Crystal; Space group; Case; Method; Cell volume per atom [Å³ per atom]; expt.
Li2ScTa; #25; -; PET-MAD-S 1.6 (machine-learned potential); 18.9; -
fluorite-type CoSi2; #225; biaxially strained by -0.5% in the (001) plane; LDA; 12.2; unstrained CoSi2 (Fm-3m): volume 12.87 Å³/atom (diffraction)